First-principles data

compound & symmetry & theory & computed bandgap energy [eV] & expt. \\
\hline
BeGeN$_2$ & Pna2$_1$ & HSE06 hybrid DFT & 5.0 & BeGeN2 (Pmc21): band gap = 4.9 eV (powder, diffuse reflectance) \\